[vdW-DF] parkerite-type Bi2Rh3S2, substitutional Sn on the Bi site (site 1 of 2), 12.5% Sn doping: near-Fermi-level density of states (DOS, window half-width ≈ 0.4 eV) = 0.568 states/eV per atom
[PBE+D3] (11-20)-oriented AlGa3As2Sb2 surface [P3m1, #156], film thickness 8.4 Å: theoretical band gap = 1.13 eV
[PBEsol] nickel silicide NiSi2 [Fm-3m, #225]: V/N = 13.1 Å³/atom [experimental value: volume = 13.17 Å³/atom (diffraction)]
[rev-vdW-DF2] GeSb2SeTe3 [R3m, #160]: softest optical mode frequency at q = 0 (negative if unstable) = 40.04 cm^-1
[PET-OMat-S (machine-learned potential)] gallium aluminum arsenide Ga4AlAs5 [Imm2, #44], (100) surface plane, film thickness 6.0 Å: surface energy per unit area = 0.62 J m-2
[PBEsol] hafnium zirconium titanium nitride Hf2Zr2TiN5 [R-3m, #166]: near-Fermi-level density of states (DOS, window half-width ≈ 0.4 eV) = 0.340 states/eV per atom
[PBEsol] In6PAs3Sb2 [Cm, #8]: near-Fermi-level density of states (DOS, window half-width ≈ 0.4 eV) = 0.352 states/eV per atom
[r2SCAN] Pd4SiGe3 [I4mm]: a-axis length = 4.915 Å, c = 10.17 Å, density = 9.075 g/cm^3, ⟨dNN⟩ = 2.520 Å, mean interatomic distance between palladium and its 6 nearest neighbouring atoms = 2.586 Å